| Compound | Space group | Case | Theory | Atomic volume [Å³/atom] | measured |
|---|---|---|---|---|---|
| trigonal potassium lithium beryllium phosphide (KLiBe2P2) | P-3m1 | - | DFT-PBEsol | 16.6 | - |
| InN | F-43m | - | DFT (LDA) | 15.0 | InN (P63mc): volume 15.39 Å³/atom (diffraction) |
| tetragonal ZrNbIn intermetallic | I4mm | - | HSE03 | 20.7 | - |
| cubic ScNbW4 intermetallic | F-43m | - | DFT (LDA) | 17.1 | - |
| Au | Fm-3m | +3% uniaxial strain along [001] | EAM (force field) | 16.9 | unstrained Au (Fm-3m): volume 16.96 Å³/atom (diffraction) |
| MgScAlHfN4 | P2/m | - | DFT (r2SCAN) | 10.4 | - |
| orthorhombic HfGeO4 | Cmmm | (001) biaxial strain, ε = +2% | DFT-PBEsol | 11.3 | unstrained HfGeO4 (I41/a): volume 10.34 Å³/atom (diffraction) |
| tetragonal LaAgZnGa2 intermetallic | I-4m2 | - | OFR2 | 19.7 | - |